{"compound": "LuPtAl", "space_group": "Pnma, No. 62", "method": "r2SCAN meta-GGA", "density [g/cm³]": 11.75, "energy above competing phases [meV/atom]": -84, "cohesive energy [eV/atom]": 5.79, "states at Fermi level [per eV per atom]": 0.39}
{"compound": "RhGeP", "space_group": "P21/c", "method": "r2SCAN meta-GGA", "energy of formation [eV/atom]": -0.5}
{"compound": "Mg₂₆O₂₅", "space_group": "Pmmm, No. 47", "method": "DFT (PBEsol)", "density [g/cm³]": 3.01, "energy above competing phases [meV/atom]": 113, "states at Fermi level [per eV per atom]": 0.06}
{"compound": "Ag₁₅Cd₈ZnAlGe₇Se₃₂", "space_group": "P1, No. 1", "method": "HSEsol", "calculated band gap [eV]": 0.7}
{"compound": "MnSc₄AlNb₆O₂₄", "space_group": "P1̄, No. 2", "system": "element: O", "method": "r2SCAN meta-GGA", "energy of a vacancy of O in a face [eV]": 4.17}
{"compound": "Ca₂Al₂O₅", "space_group": "Ima2, No. 46", "method": "HSE06 hybrid DFT", "calculated least direct gap [eV]": 5.31}
{"compound": "Ca₄Al₂Si₂O₁₁", "space_group": "C2, No. 5", "method": "r2SCAN meta-GGA", "net moment [μB/atom]": 0.0}
{"compound": "Li₂ZnSe₂", "space_group": "P4̄m2, No. 115", "method": "r2SCAN+rVV10", "volume [Å³/atom]": 19}
{"compound": "ZrNF", "space_group": "R3̄m, No. 166", "method": "r2SCAN+rVV10", "volume [Å³/atom]": 12}
{"compound": "NaLa2Sb3O11", "space_group": "Pn-3", "method": "r2SCAN meta-GGA", "bulk modulus [GPa]": 125}
{"compound": "half-Heusler ZrNiGe", "space_group": "F-43m", "system": "(211) surface, no spin", "method": "r2SCAN+rVV10", "remark": "may be polar", "surface energy [J/m2]": 2.6}
{"compound": "Pt₂B(011̄2)", "space_group": "R3m, No. 160", "method": "r2SCAN meta-GGA", "surface energy [J/m2]": 1.2}
{"compound": "β-AlH₃", "method": "HSE06 hybrid DFT", "calculated least direct gap [eV]": 4.55, "density [g/cm³]": 1.09, "energy above competing phases [meV/atom]": -41, "lab value": "AlH3 (R-3c): optical gap = 3.72 eV (powder, UV-vis diffuse reflectance absorption edge), density = 1.42 g/cm³"}
{"compound": "TbSnGe", "space_group": "Cmcm", "method": "r2SCAN meta-GGA", "volume [Å³/atom]": 24}
{"compound": "MgBe₂N₂", "space_group": "P3̄m1, No. 164", "method": "r2SCAN meta-GGA", "energy of formation [eV/atom]": -1.2}
{"compound": "Ba₄Sc₃TcO₁₂", "space_group": "P4/mmm, No. 123", "method": "r2SCAN meta-GGA", "density [g/cm³]": 5.77, "cohesive energy [eV/atom]": 6.11, "states at Fermi level [per eV per atom]": 0.06}
{"compound": "Ag2CuPSe4", "space_group": "I-4", "method": "HSE06 hybrid DFT", "calculated band gap [eV]": 1.3}
{"compound": "ZnGaIO₆(101̄2)", "space_group": "P321, No. 150", "method": "r2SCAN+rVV10", "remark": "a learned potential puts a cut that couldn't be used 0.22 J/m² lower", "semilocal electron affinity [eV]": 5.80, "semilocal ionisation energy [eV]": 8.08}
{"compound": "ThSi2", "space_group": "P6/mmm", "system": "(20-21) surface", "method": "r2SCAN+rVV10", "work function [eV]": 4.0}
{"compound": "Pb₂InTe₂Br", "space_group": "Cmcm, No. 63", "method": "r2SCAN+rVV10", "energy of formation [eV/atom]": -0.5}
{"compound": "α-NbO₂", "space_group": "I4₁/a, No. 88", "method": "HSE06 hybrid DFT", "calculated band gap [eV]": 1.5, "lab value": "band gap = 0.88 eV"}
{"compound": "MgAl₂O₄", "space_group": "R3m, No. 160", "method": "r2SCAN meta-GGA", "shear modulus [GPa]": 106, "Young's modulus [GPa]": 270, "lab value": "MgAl2O4 (Fd-3m): shear modulus = 108 GPa, Young's modulus = 238 GPa (ceramic)"}
{"compound": "Sr₁₂PbBi₅PtSc₅O₃₆(010)", "space_group": "P1, No. 1", "method": "r2SCAN meta-GGA", "remark": "may be polar", "surface energy [J/m2]": 1.2}
{"compound": "SnIrBr5", "space_group": "P21", "method": "HSE06 hybrid DFT", "calculated band gap [eV]": 2.9}
{"compound": "Sc6WN8", "space_group": "R-3m", "method": "HSE06 hybrid DFT", "calculated band gap [eV]": 1.6}
{"compound": "Ca₂ZrSnN₄", "space_group": "P2/c, No. 13", "method": "r2SCAN+D3", "volume [Å³/atom]": 13}
{"compound": "Ba₂CrS₄", "space_group": "Pnma, No. 62", "system": "element: Cr", "method": "r2SCAN+U+V (U and V by linear response)", "largest moment of an atom by r2SCAN+U+V [μB]": 2.35}
{"compound": "Na₃PtAu₂Sn₃(101̄0)", "space_group": "P6̄2m, No. 189", "system": "slab: large", "method": "the study of adsorption in HSE06+D4 (starting from r2SCAN's structures)", "adsorption energy of H by HSE06+D4 [eV]": -0.13, "adsorption energy of CH3 by HSE06+D4 [eV]": 0.58, "adsorption energy of H less that of CH3 by HSE06+D4 [eV]": -0.70}
{"compound": "Ti₃₆N₄₃H", "space_group": "R3, No. 146", "system": "nonmagnetic calculation", "method": "r2SCAN meta-GGA", "density [g/cm³]": 4.82, "cohesive energy [eV/atom]": 6.47, "states at Fermi level [per eV per atom]": 0.282}
{"compound": "K16Hg5Te8", "space_group": "P4/mmm", "system": "(203) surface", "method": "r2SCAN+rVV10", "remark": "may be polar", "surface energy [J/m2]": 0.3}
{"compound": "Li₄Zr₉N₁₂(001)", "space_group": "C2/m, No. 12", "method": "r2SCAN meta-GGA", "surface energy [J/m2]": 0.7}
{"compound": "LaNdWO₆", "space_group": "I4₁cd, No. 110", "method": "HSE06 hybrid DFT", "remark": "4f levels left out", "calculated band gap [eV]": 4.5}